{"compound": "Ga₈Te₃Se₃S₂", "space_group": "Pm", "method": "SevenNet-l3i5+D3(BJ) (machine-learned potential)", "Hill shear modulus [GPa]": 10.87, "Hill-averaged Young's modulus [GPa]": 28.42}
{"compound": "In3Al2As5", "space_group": "Cm", "method": "MACE-MPA-0+D3(BJ) (machine-learned potential)", "Hill shear modulus [GPa]": 24.73, "Hill-averaged Young's modulus [GPa]": 65.97}
{"compound": "SnIn₂Cd₃O₈", "space_group": "Cm", "method": "SevenNet-l3i5+D3(BJ) (machine-learned potential)", "Hill shear modulus [GPa]": 24.82, "Hill-averaged Young's modulus [GPa]": 69.70, "Poisson's ratio (Hill)": 0.404, "speed of sound (longitudinal, polycrystalline) [km/s]": 4.827, "polycrystalline shear wave velocity [km/s]": 1.935, "Debye temperature derived from elastic moduli [K]": 267.2}
{"compound": "ScBi2FeO6", "space_group": "R3", "method": "SevenNet-l3i5 (machine-learned potential)", "Hill shear modulus [GPa]": 45.70, "Hill-averaged Young's modulus [GPa]": 119.5, "elastic stiffness constant C11 [GPa]": 200.8, "elastic stiffness constant C12 [GPa]": 109.1, "elastic stiffness constant C13 [GPa]": 56.31, "elastic stiffness constant C33 [GPa]": 131.3}
{"compound": "Ir₂Mn₅Mo", "space_group": "Amm2", "method": "MACE-MPA-0 (machine-learned potential)", "Hill shear modulus [GPa]": 77.65, "Hill-averaged Young's modulus [GPa]": 191.6}
{"compound": "PtPdTe₂", "space_group": "P3̄m1", "method": "PET-OMat-S (machine-learned potential)", "Hill shear modulus [GPa]": 18.56, "Hill-averaged Young's modulus [GPa]": 52.33, "elastic stiffness constant C11 [GPa]": 130.7, "elastic stiffness constant C12 [GPa]": 93.09, "elastic stiffness constant C13 [GPa]": 74.05, "elastic stiffness constant C33 [GPa]": 130.8}
{"compound": "HgCd₄S₅", "space_group": "P6₃mc", "method": "PET-OMAD-S (machine-learned potential)", "Hill shear modulus [GPa]": 15.93, "Hill-averaged Young's modulus [GPa]": 43.91, "energy per atom referenced to the P3m1-ordered phase with 20% unlike pairs [meV per atom]": -0.054}
{"compound": "GaInNAs", "space_group": "R3m", "method": "MACE-MPA-0 (machine-learned potential)", "Hill shear modulus [GPa]": 28.93, "Hill-averaged Young's modulus [GPa]": 76.68, "elastic stiffness constant C11 [GPa]": 129.8, "elastic stiffness constant C12 [GPa]": 52.88, "elastic stiffness constant C13 [GPa]": 42.12, "elastic stiffness constant C33 [GPa]": 125.7}
{"compound": "Sn₄Ag₃Au₂Ni₃", "space_group": "P2/m", "method": "SevenNet-0 (machine-learned potential)", "Hill shear modulus [GPa]": 10.23, "Hill-averaged Young's modulus [GPa]": 29.45, "Poisson's ratio (Hill)": 0.439, "speed of sound (longitudinal, polycrystalline) [km/s]": 2.993, "polycrystalline shear wave velocity [km/s]": 0.986, "Debye temperature derived from elastic moduli [K]": 127.5}
{"compound": "BeTeO₄", "space_group": "I4̄", "method": "MACE-MPA-0 (machine-learned potential)", "Hill shear modulus [GPa]": 19.64, "Hill-averaged Young's modulus [GPa]": 47.47, "elastic stiffness constant C11 [GPa]": 60.39, "elastic stiffness constant C12 [GPa]": -10.35, "elastic stiffness constant C13 [GPa]": 25.96, "elastic stiffness constant C33 [GPa]": 60.04}
{"compound": "Mg2Zn2Se3Te", "space_group": "Pm", "method": "PET-OMAD-S (machine-learned potential)", "Hill shear modulus [GPa]": 17.36, "Hill-averaged Young's modulus [GPa]": 46.56}
{"compound": "Hg₆SSe₅", "space_group": "P3m1", "method": "Stillinger-Weber (force field)", "Hill shear modulus [GPa]": 19.61, "Hill-averaged Young's modulus [GPa]": 52.48, "elastic stiffness constant C11 [GPa]": 81.89, "elastic stiffness constant C12 [GPa]": 42.42, "elastic stiffness constant C13 [GPa]": 38.22, "elastic stiffness constant C33 [GPa]": 85.59}
{"compound": "SrZrO3", "space_group": "Pm-3m", "system": "at 12 GPa", "method": "SevenNet-l3i5 (machine-learned potential)", "Hill shear modulus [GPa]": 96.45, "Hill-averaged Young's modulus [GPa]": 249.2, "elastic stiffness constant C11 [GPa]": 406.1, "elastic stiffness constant C12 [GPa]": 96.48, "elastic stiffness constant C44 [GPa]": 69.59, "Poisson's ratio (Hill)": 0.292, "lab value": "SrZrO3 (Pnma) at ambient pressure: Poisson's ratio 0.25; SrZrO3 (perovskite, Pnma) at ambient pressure: Young's modulus 170 GPa"}
{"compound": "Zn₂SeTe", "space_group": "R3m", "method": "PBEsol", "Hill shear modulus [GPa]": 25.73, "Hill-averaged Young's modulus [GPa]": 67.02, "elastic stiffness constant C11 [GPa]": 96.34, "elastic stiffness constant C12 [GPa]": 38.59, "elastic stiffness constant C13 [GPa]": 33.63}
{"compound": "cuprite Cu₂O", "method": "LDA", "Hill shear modulus [GPa]": 4.58, "Hill-averaged Young's modulus [GPa]": 13.60, "elastic stiffness constant C44 [GPa]": 3.29, "lab value": "shear modulus 10.35 GPa (cuprite), Young's modulus 30.12 GPa (cuprite), C44 13.6 GPa (cuprite, 293 K)"}
{"compound": "SnHfSr₂O₆", "space_group": "C2/m", "method": "MACE-MPA-0 (machine-learned potential)", "Hill shear modulus [GPa]": 80.95, "Hill-averaged Young's modulus [GPa]": 205.8, "Poisson's ratio (Hill)": 0.271, "speed of sound (longitudinal, polycrystalline) [km/s]": 6.133, "polycrystalline shear wave velocity [km/s]": 3.437, "Debye temperature derived from elastic moduli [K]": 475.1}
{"compound": "PtIr2NiSi4", "space_group": "Pm", "method": "PET-OMat-S (machine-learned potential)", "Hill shear modulus [GPa]": 82.48, "Hill-averaged Young's modulus [GPa]": 215.9}
{"compound": "AuCu3-type Sn₃Th", "method": "PET-MAD-S 1.6 (machine-learned potential)", "Hill shear modulus [GPa]": 21.02, "Hill-averaged Young's modulus [GPa]": 57.83, "elastic stiffness constant C11 [GPa]": 90.50, "elastic stiffness constant C12 [GPa]": 71.03, "elastic stiffness constant C44 [GPa]": 34.97, "Poisson's ratio (Hill)": 0.376}
{"compound": "K2Na3Br5", "space_group": "I4/mmm", "method": "PBEsol", "Hill shear modulus [GPa]": 9.71, "Hill-averaged Young's modulus [GPa]": 24.67, "elastic stiffness constant C11 [GPa]": 29.35, "elastic stiffness constant C12 [GPa]": 16.81, "elastic stiffness constant C13 [GPa]": 6.80}
{"compound": "Fe5Co4Pd", "space_group": "P4/m", "method": "PET-OMat-S (machine-learned potential)", "Hill shear modulus [GPa]": 50.89, "Hill-averaged Young's modulus [GPa]": 139.0, "elastic stiffness constant C11 [GPa]": 259.7, "elastic stiffness constant C12 [GPa]": 105.7, "elastic stiffness constant C13 [GPa]": 158.8, "elastic stiffness constant C33 [GPa]": 186.3}
{"compound": "Al₂InP₃", "space_group": "Imm2", "method": "PET-OMAD-S (machine-learned potential)", "Hill shear modulus [GPa]": 36.55, "Hill-averaged Young's modulus [GPa]": 94.54}
{"compound": "Ti₂ZrSr₃O₉", "space_group": "P3̄m1", "method": "SevenNet-0 (machine-learned potential)", "Hill shear modulus [GPa]": 87.90, "Hill-averaged Young's modulus [GPa]": 222.5, "elastic stiffness constant C11 [GPa]": 274.7, "elastic stiffness constant C12 [GPa]": 104.2, "elastic stiffness constant C13 [GPa]": 102.5, "elastic stiffness constant C33 [GPa]": 256.1}
{"compound": "hexagonal close-packed Pd", "method": "MEAM (force field)", "Hill shear modulus [GPa]": 52.82, "Hill-averaged Young's modulus [GPa]": 145.3, "E − E_fcc [meV per atom]": 19.97, "Poisson's ratio (Hill)": 0.376, "speed of sound (longitudinal, polycrystalline) [km/s]": 4.700, "polycrystalline shear wave velocity [km/s]": 2.098, "lab value": "Pd (Fm-3m): shear modulus 50 GPa, Young's modulus 124 GPa (298 K), Poisson's ratio 0.39 (polycrystal, 295 K), longitudinal speed of sound 4.68 km/s (polycrystal); Pd (fcc, Fm-3m): transverse speed of sound 1900 m/s"}
{"compound": "In4GaN2As3", "space_group": "R3m", "method": "PET-MAD-S 1.6 (machine-learned potential)", "Hill shear modulus [GPa]": 33.46, "Hill-averaged Young's modulus [GPa]": 87.65, "elastic stiffness constant C11 [GPa]": 124.5, "elastic stiffness constant C12 [GPa]": 49.85, "elastic stiffness constant C13 [GPa]": 46.50, "elastic stiffness constant C33 [GPa]": 160.6}
{"compound": "Sn₂Ag₃Hf₃", "space_group": "P4mm", "method": "PET-OMat-S (machine-learned potential)", "Hill shear modulus [GPa]": 36.51, "Hill-averaged Young's modulus [GPa]": 97.10, "elastic stiffness constant C11 [GPa]": 137.8, "elastic stiffness constant C12 [GPa]": 67.97, "elastic stiffness constant C13 [GPa]": 80.55, "elastic stiffness constant C33 [GPa]": 121.8}
{"compound": "Al₄Ga₃YN₈", "space_group": "Pm", "method": "PET-MAD-S 1.6 (machine-learned potential)", "Hill shear modulus [GPa]": 85.49, "Hill-averaged Young's modulus [GPa]": 221.8}
{"compound": "cubic GeTiO₃", "method": "PBEsol", "Hill shear modulus [GPa]": 88.37, "Hill-averaged Young's modulus [GPa]": 230.8, "elastic stiffness constant C11 [GPa]": 347.7, "elastic stiffness constant C12 [GPa]": 123.4, "elastic stiffness constant C44 [GPa]": 75.30}
{"compound": "Ga2AlSbAs2", "space_group": "P3m1", "method": "PBE", "Hill shear modulus [GPa]": 32.80, "Hill-averaged Young's modulus [GPa]": 81.96, "elastic stiffness constant C11 [GPa]": 99.99, "elastic stiffness constant C12 [GPa]": 34.08, "elastic stiffness constant C13 [GPa]": 26.48, "elastic stiffness constant C33 [GPa]": 116.6}
{"compound": "SnSiO₄", "space_group": "F4̄3m", "method": "r²SCAN+D3(BJ)-ATM", "Hill shear modulus [GPa]": 24.08, "Hill-averaged Young's modulus [GPa]": 67.62, "elastic stiffness constant C11 [GPa]": 133.4, "elastic stiffness constant C12 [GPa]": 109.6, "elastic stiffness constant C44 [GPa]": 38.47}
{"compound": "Ga2AlPSb2", "space_group": "P3m1", "method": "PET-OMat-S (machine-learned potential)", "Hill shear modulus [GPa]": 30.32, "Hill-averaged Young's modulus [GPa]": 76.11, "elastic stiffness constant C11 [GPa]": 95.02, "elastic stiffness constant C12 [GPa]": 32.32, "elastic stiffness constant C13 [GPa]": 25.53, "elastic stiffness constant C33 [GPa]": 109.8}
{"compound": "CdHg₂STe₂", "space_group": "Imm2", "method": "PBEsol", "remark": "doubtful", "Hill shear modulus [GPa]": 13.42, "Hill-averaged Young's modulus [GPa]": 36.74, "Poisson's ratio (Hill)": 0.369, "speed of sound (longitudinal, polycrystalline) [km/s]": 3.017, "polycrystalline shear wave velocity [km/s]": 1.374, "Debye temperature derived from elastic moduli [K]": 146.5}
{"compound": "Ga₂InScO₆", "space_group": "R3", "method": "MACE-MPA-0 (machine-learned potential)", "Hill shear modulus [GPa]": 70.42, "Hill-averaged Young's modulus [GPa]": 184.2, "elastic stiffness constant C11 [GPa]": 291.8, "elastic stiffness constant C12 [GPa]": 142.6, "elastic stiffness constant C13 [GPa]": 92.37, "elastic stiffness constant C33 [GPa]": 224.0}